PET-OMat-S (machine-learned potential) run on CuNiSn (I4/mmm) finished: elastic stiffness c44 = 62.91 GPa, Poisson's ratio ν_H in the Hill approximation = 0.323, v_L (polycrystal) = 4.546 km s⁻¹, shear sound speed (polycrystalline) = 2.327 km s⁻¹, Debye characteristic temperature from elastic data = 314.4 K
PBEsol run on AlIn2GaO6 (R3), in the unit cell of ScIn2GaO6 finished: theoretical band-gap energy = 1.35 eV
PBE run on CoIrSi2 (P4/mmm) (remark: doubtful: it includes the strain energy of another functional's geometry) finished: E_f = -0.33 eV per atom
PBE run on rock-salt SnS (Fm-3m) finished: mass density = 5.007 g/cm^3, average nearest-neighbor distance = 2.924 Å, unit-cell parameter a = 5.848 Å, mean distance between the tin site and the 6 closest atoms = 2.924 Å; vs experimental value: a = 5.8 Å (diffraction); SnS (herzenbergite, Pnma): density = 5.2 g/cm³ (from X-ray cell)
PBEsol run on SnGe2Si2 (Cm) finished: shortest Ge nearest-neighbour distance = 2.410 Å, maximum first-shell Ge–neighbour separation r_max = 2.636 Å
GFN1-xTB (tight binding) run on Ge6SiC5 (Cm), at 12 GPa finished: DOS within ~0.4 eV of E_F = 0.139 states/eV per atom
PET-MAD-S 1.6 (machine-learned potential) run on TaNbMoSi6 (P2) finished: E_f = -0.46 eV per atom
PBEsol run on Mg4SnZnO6 (P2/m) finished: hole effective mass (harmonic mean over directions) = 1.653 m_0